Simulation summary

Q: What does linear response in PBEsol give for calcium disilicide in #141?
A: The electron-phonon coupling λ is 0.42.

Task: estimate the r2SCAN meta-GGA result for terbium monotelluride in #194.
Answer: density 8.05 g/cm³ and states at Fermi level 0.492 per eV per atom

Q: What does HSE06 with spin-orbit coupling where it matters give for zirconium dichloride in #194 (carriers: electrons)?
A: The electron effective mass is 0.79 electron masses.

Q: What does r2SCAN meta-GGA give for SrCuGe3 in #107?
A: The phonon-limited resistivity at 300 K along the best direction in r2SCAN is 11.19 μΩ cm, the ratio of the highest to the lowest resistivity by direction in r2SCAN is 7.26, the phonon-limited resistivity at 77 K by Ziman's formula in r2SCAN is 2.78 μΩ cm, the rise of the phonon-limited resistivity with temperature at 300 K in r2SCAN is 0.354 % per K, the Drude lifetime of the electrons at 300 K in r2SCAN is 11.2 fs and the plasma energy in r2SCAN is 5.28 eV.

Q: What does r²SCAN+rVV10, for the best-conducting or the mean polarisation give for Na2PdCl5 in #12 (wavelength: 633, thickness: 10)?
A: The energy of the lowest plasmon for the best-conducting or the mean polarisation is 2.57 eV and the photon energy at which transitions between bands give an ε2 of 1 for the best-conducting or the mean polarisation is 7.30 eV.

Q: What does PET-OMAD, quasi-harmonic to first order (on a structure that the potential relaxed and DFT didn't) give for NbOsSb in F-43m?
A: The mean linear thermal expansion at 300 K by a learned potential is 6.3 10⁻⁶/K, the mean linear thermal expansion from 300 to 1000 K by a learned potential is 6.6 10⁻⁶/K, the mean Grüneisen parameter at 300 K by a learned potential is 1.70, the thermal expansion along a at 300 K by a learned potential is 6.3 10⁻⁶/K, the thermal expansion along b at 300 K by a learned potential is 6.3 10⁻⁶/K and the thermal expansion along c at 300 K by a learned potential is 6.3 10⁻⁶/K.

Task: estimate the r²SCAN, for the best-conducting or the mean polarisation result for NiAs-type TiSb in P63/mmc.
Answer: energy of the lowest plasmon for the best-conducting or the mean polarisation 17.43 eV

Task: estimate the r²SCAN, of the electrons alone, at long wavelengths result for Rb2Lu2HfO6 in Cm.
Answer: birefringence 0.188 and refractive index 1.822

Q: What does r2SCAN meta-GGA give for LiPt2Cu2 in #166?
A: The phonon-limited resistivity at 300 K is 4.4 μΩ cm.

Task: estimate the r2SCAN meta-GGA result for Pt4Al5Si3 in #215.
Answer: magnetic moment 0.00 μB per atom

In experiments on CaCO3 (Pnma), the highest zone-centre phonon is 1575 cm⁻¹ (298 K, Raman spectroscopy).
Q: What does PET-MAD, harmonic (on a structure that the potential relaxed and DFT didn't) give for calcium carbonate in #4?
A: The lowest optical phonon at Γ (negative if imaginary) by a learned potential is 61 cm⁻¹, the highest phonon at Γ without the LO shift by a learned potential is 1471 cm⁻¹, the lowest phonon among the waves that double the cell (negative if imaginary) by a learned potential is -56 cm⁻¹, the most imaginary phonon (negative, or 0 if there is none) by a learned potential is -56 cm⁻¹ and the top of the phonon spectrum by a learned potential is 1520 cm⁻¹.

Task: estimate the r2SCAN meta-GGA result for LiZn2Al in #187.
Answer: phonon-limited resistivity at 300 K 11.1 μΩ cm

Q: What does r²SCAN+rVV10 give for Cs2LiLuCl6 in Fm-3m?
A: The formation energy is -2.52 eV per atom.

Q: What does r²SCAN with the coupling to phonons give for SrRh6SiSb3 in P-6m2?
A: The Sommerfeld coefficient γ in r2SCAN is 11.34 mJ/(mol K²).

Q: What does r²SCAN+U give for Ni2MnFeO6 in #146?
A: The largest atomic moment is 3.74 μB, the magnetisation is 0.85 T, the size of the spin polarisation at Fermi level is 100 % and the lead of parallel spins over the best other order is -31 meV per magnetic atom.

Task: estimate the r²SCAN+rVV10 result for Rb2NaScF6 in Fm-3m.
Answer: lowest optical vibration at Γ 69 cm⁻¹ and highest vibration at Γ, with the longitudinal shift 566 cm⁻¹

Q: What does r2SCAN meta-GGA give for Hf2GeO6 in #44?
A: The magnetic moment is 0.00 μB per atom.

Task: estimate the r²SCAN+rVV10 result for Sr3Au2Zn2P4 in P-3m1.
Answer: plasmonic quality −ε1/ε2 at 633 nm 0.00, reflectance at 633 nm 37 %, transmittance of daylight through a film 10 nm thick 36 % and contrast of the reflectance between polarisations at 633 nm 6 points

Task: estimate the DFT (PBEsol) result for LiBeSb in #186.
Answer: formation energy -0.27 eV per atom

Task: estimate the r²SCAN+rVV10 result for BaHgCl2F in #139.
Answer: highest vibration at Γ, without the longitudinal shift 309 cm⁻¹

Q: What does r2SCAN meta-GGA give for Ca2Mg3Al in P63/mmc?
A: The width of the hyperbolic range of photon energy is 0.00 eV, the chroma C* is 1, the lightness L* is 88, the redness a* is 0.00, the yellowness b* is 1 and the least plasma energy over polarisations is 3.12 eV.

Task: estimate the r²SCAN+rVV10 result for PbMgF6 in #148.
Answer: lowest optical vibration at Γ 126 cm⁻¹ and highest vibration at Γ, with the longitudinal shift 613 cm⁻¹

Task: estimate the r²SCAN+rVV10 result for KAgTe in #129.
Answer: formation energy -0.73 eV per atom

Q: What does r²SCAN+rVV10 give for CaBr2·H2O in #44?
A: The density is 3.49 g/cm³, the energy above competing phases is 8 meV/atom and the cohesive energy is 3.82 eV/atom.

Task: estimate the r²SCAN+rVV10 result for TlHf2Se6 in Immm.
Answer: magnetic moment 0.00 μB per atom

Task: estimate the r²SCAN+rVV10 result for Zn3BeTe4 in #160.
Answer: calculated Kane energy of the transition across the least direct gap 8.83 eV and calculated height of the onset of absorption above the band gap 0.10 eV

Task: estimate the r²SCAN+rVV10 result for RaBaSb in #139.
Answer: formation energy -1.04 eV per atom

Task: estimate the r2SCAN meta-GGA result for Hg2GeSe4 in I-4.
Answer: mean mass of the heavier carrier 0.73 mₑ

Q: What does r²SCAN+rVV10 give for LiFeS2 in #122?
A: The largest atomic moment is 3.42 μB, the magnetisation is 0.00 T and the lead of parallel spins over the best other order is -502 meV per magnetic atom.

Task: estimate the DFT (PBEsol) result for LiGa2Al2 in #139 (wavelength: 250, thickness: 10).
Answer: yellowness b* -3, chroma C* 5, share of sunlight that a flat surface absorbs 39 %, transmittance of daylight through a film 10 nm thick 6 %, width of the hyperbolic range of photon energy 0.46 eV and contrast of the reflectance between polarisations at 250 nm 7 points

Experimentally, Cs2TiCl6 (Fm-3m) has a density of 3.28 g/cm³ (298 K).
Q: What does r²SCAN+rVV10 give for cesium hexachlorotitanate in #225?
A: The density is 3.34 g/cm³, the energy above competing phases is -75 meV/atom and the cohesive energy is 3.83 eV/atom.

Task: estimate the isotropic Eliashberg theory in PBEsol result for CsCl-type LuPd in Pm-3m.
Answer: superconducting temperature by isotropic Eliashberg theory 0.0 K